Calculated properties

Crystal & Symmetry & System & Method & Remark & Result \\
\hline
CrNb14O15 & Pmmm & (001) surface & RPBE & - & adsorption energy of N by RPBE -1.32 eV \\
Ba2Bi2O5 & P-3 & - & r2SCAN & - & net moment 0.00 μB/atom \\
orthorhombic calcium hafnate & - & ion: Mn2+ & a hybrid's calculation of manganese's light (HSE06 ΔSCF on r²SCAN+U's structure, scaled to measurement) & - & energy of Mn²⁺'s emission 1.87 eV \\
CsPd2P4 & I4/mmm & - & r2SCAN & - & net moment 0.00 μB/atom \\
ScAu2Al & Fm-3m & - & r2SCAN & with spin-orbit coupling & energy above competing phases 41 meV/atom \\
Pb$_{2}$Ta$_{2}$Sc$_{3}$B$_{8}$ & P$\bar{6}$m2 & - & r2SCAN & - & density 8.77 g/cm³; energy above competing phases 78 meV/atom; cohesive energy 6.29 eV/atom; states at Fermi level 0.15 per eV per atom \\
Ni7Ga & Fm-3m & (331) surface & r2SCAN & - & surface energy 2.25 J/m2 \\
MgBeC & P4/nmm & - & r2SCAN & - & density 2.77 g/cm³; energy above competing phases 177 meV/atom; cohesive energy 4.33 eV/atom \\
TiSrSiO$_{5}$ & P2$_{1}$/c & - & HSE06 & - & net moment 0.00 μB/atom \\
Bi2O3 & R3 & (02-21) surface & r2SCAN & - & surface energy 0.46 J/m2 \\
V$_{4}$FeBi$_{3}$La$_{5}$Li$_{3}$O$_{24}$ & P1 & - & HSE06 & - & volume 12.1 Å³/atom \\
AlPtY & Pnma & (101) facet & r2SCAN & - & surface energy 1.31 J/m2 \\